DFT results

Ti2MnPt2CoAl2 (space group C2) by r2SCAN meta-GGA (remark: not the ground state; doubtful) → atomic volume 13.8 Å³ per atom
rhombohedral Ba2 Cu1 Pt1 (space group R3m), ε$_{biax}$ = -0.75% in the (0001) plane by DFT (PBEsol) → atomic volume 34.8 Å³ per atom
monoclinic C$_{20}$H$_{18}$ (space group C2) by rVV10 → atomic volume 8.7 Å³ per atom; vs experiment: volume 9.16 Å³/atom (130 K, diffraction)
monoclinic As2 In3 P1 (space group Pm), Pm configuration, 50% heteroatomic pairs by PET-OMat-S (machine-learned potential) → atomic volume 28.6 Å³ per atom
In2ZrC (space group P63/mmc) by PET-OMAD-S (machine-learned potential) (remark: doubtful: it relaxed to a cell whose proportions differ from the given one's by over 8%) → atomic volume 18.4 Å³ per atom
In2HfBr2I4 (space group C2/m), +1.5% biaxial strain in the (100) plane by DFT (PBEsol) → atomic volume 36.1 Å³ per atom
tetragonal B1 Cu1 Rh2 Sc1 (space group P4/mmm) by r2SCAN meta-GGA → atomic volume 13.5 Å³ per atom
monoclinic Cd5 Hg1 O6 (space group C2/m) by optB88-vdW → atomic volume 13.5 Å³ per atom
monoclinic Lu2 Nb1 O8 V1 (space group C2), at 1.5 GPa by PET-MAD-S 1.6 (machine-learned potential) (remark: doubtful) → atomic volume 11.5 Å³ per atom
tetragonal P1 Pd6 Te2 (space group I4mm) by HSE06 hybrid DFT → atomic volume 18.1 Å³ per atom
MnFe8Pt2Pd (space group Amm2) by MACE-MPA-0 (machine-learned potential) (remark: not the ground state) → atomic volume 13.1 Å³ per atom
tetragonal Hg3 Se1 Te2 (space group I$\bar{4}$m2), at 4 GPa by DFT (PBEsol) → atomic volume 30.4 Å³ per atom